First-principles data

According to a learned potential, on a structure that the potential relaxed and DFT didn't, BaLu₅Ir₆ [P4/mmm] has a MLIP-relaxed volume (no DFT relaxation) of 19.39 Å^3/atom, a MLIP formation energy (MLIP-relaxed structure, no DFT relaxation) of -0.736 eV/atom and a MLIP energy above competing phases (MLIP-relaxed structure, no DFT relaxation) of 115 meV/atom. At the a learned potential, on a structure that the potential relaxed and DFT didn't level, Y₂NiCl [Pnma] shows a MLIP-relaxed volume (no DFT relaxation) of 23.74 Å^3/atom, a MLIP formation energy (MLIP-relaxed structure, no DFT relaxation) of -1.044 eV/atom and a MLIP energy above competing phases (MLIP-relaxed structure, no DFT relaxation) of 84 meV/atom. At the a learned potential, on a structure that the potential relaxed and DFT didn't level, LiPr₂FeSi₄ [Amm2] shows a MLIP-relaxed volume (no DFT relaxation) of 17.92 Å^3/atom, a MLIP formation energy (MLIP-relaxed structure, no DFT relaxation) of -0.538 eV/atom and a MLIP energy above competing phases (MLIP-relaxed structure, no DFT relaxation) of 81 meV/atom. As measured, Li5AlO4 (Pmmn) has a volume of 9.36 Å³/atom (diffraction). At the a learned potential, on a structure that the potential relaxed and DFT didn't level, Li₅AlO₄ [Ccc2] shows a MLIP-relaxed volume (no DFT relaxation) of 9.07 Å^3/atom, a MLIP formation energy (MLIP-relaxed structure, no DFT relaxation) of -2.480 eV/atom and a MLIP energy above competing phases (MLIP-relaxed structure, no DFT relaxation) of 38 meV/atom. According to a learned potential, on a structure that the potential relaxed and DFT didn't, BaPtCd [P4/nmm] has a MLIP-relaxed volume (no DFT relaxation) of 26.44 Å^3/atom, a MLIP formation energy (MLIP-relaxed structure, no DFT relaxation) of -0.552 eV/atom and a MLIP energy above competing phases (MLIP-relaxed structure, no DFT relaxation) of 56 meV/atom. According to a learned potential, on a structure that the potential relaxed and DFT didn't, Lu₂ScPt [Pnma] has a MLIP-relaxed volume (no DFT relaxation) of 23.82 Å^3/atom, a MLIP formation energy (MLIP-relaxed structure, no DFT relaxation) of -0.694 eV/atom and a MLIP energy above competing phases (MLIP-relaxed structure, no DFT relaxation) of 72 meV/atom. According to a learned potential, on a structure that the potential relaxed and DFT didn't, NaTiSb [I4/mmm] has a MLIP-relaxed volume (no DFT relaxation) of 23.67 Å^3/atom, a MLIP formation energy (MLIP-relaxed structure, no DFT relaxation) of -0.408 eV/atom and a MLIP energy above competing phases (MLIP-relaxed structure, no DFT relaxation) of 143 meV/atom. According to a learned potential, on a structure that the potential relaxed and DFT didn't, Fe₃Si₄O₁₀Cl₂ [C2/m] has a MLIP-relaxed volume (no DFT relaxation) of 12.24 Å^3/atom, a MLIP formation energy (MLIP-relaxed structure, no DFT relaxation) of -2.511 eV/atom and a MLIP energy above competing phases (MLIP-relaxed structure, no DFT relaxation) of 14 meV/atom. At the a learned potential, on a structure that the potential relaxed and DFT didn't level, KMgHf₂Se₆ [P-62m] shows a MLIP-relaxed volume (no DFT relaxation) of 27.14 Å^3/atom, a MLIP formation energy (MLIP-relaxed structure, no DFT relaxation) of -1.362 eV/atom and a MLIP energy above competing phases (MLIP-relaxed structure, no DFT relaxation) of 134 meV/atom. According to a learned potential, on a structure that the potential relaxed and DFT didn't, MgZr₆S₈ [Fm-3m] has a MLIP-relaxed volume (no DFT relaxation) of 18.36 Å^3/atom, a MLIP formation energy (MLIP-relaxed structure, no DFT relaxation) of -1.643 eV/atom and a MLIP energy above competing phases (MLIP-relaxed structure, no DFT relaxation) of 208 meV/atom. According to a learned potential, on a structure that the potential relaxed and DFT didn't, CsZr2Ti2N5 [R-3m] has a MLIP-relaxed volume (no DFT relaxation) of 12.80 Å^3/atom, a MLIP formation energy (MLIP-relaxed structure, no DFT relaxation) of -1.423 eV/atom and a MLIP energy above competing phases (MLIP-relaxed structure, no DFT relaxation) of 90 meV/atom. According to a learned potential, on a structure that the potential relaxed and DFT didn't, Be₁₅GeS₁₆ [I-43m] has a MLIP-relaxed volume (no DFT relaxation) of 14.86 Å^3/atom, a MLIP formation energy (MLIP-relaxed structure, no DFT relaxation) of -1.171 eV/atom and a MLIP energy above competing phases (MLIP-relaxed structure, no DFT relaxation) of 84 meV/atom. According to a learned potential, on a structure that the potential relaxed and DFT didn't, Li₃PdCu₂P₂ [P-3m1] has a MLIP-relaxed volume (no DFT relaxation) of 13.51 Å^3/atom, a MLIP formation energy (MLIP-relaxed structure, no DFT relaxation) of -0.488 eV/atom and a MLIP energy above competing phases (MLIP-relaxed structure, no DFT relaxation) of 76 meV/atom. At the a learned potential, on a structure that the potential relaxed and DFT didn't level, BaCaNi2Si2 [Pmc21] shows a MLIP-relaxed volume (no DFT relaxation) of 21.61 Å^3/atom, a MLIP formation energy (MLIP-relaxed structure, no DFT relaxation) of -0.494 eV/atom and a MLIP energy above competing phases (MLIP-relaxed structure, no DFT relaxation) of 43 meV/atom. At the a learned potential, on a structure that the potential relaxed and DFT didn't level, LiWAl [P4/nmm] shows a MLIP-relaxed volume (no DFT relaxation) of 16.04 Å^3/atom, a MLIP formation energy (MLIP-relaxed structure, no DFT relaxation) of -0.017 eV/atom and a MLIP energy above competing phases (MLIP-relaxed structure, no DFT relaxation) of 123 meV/atom.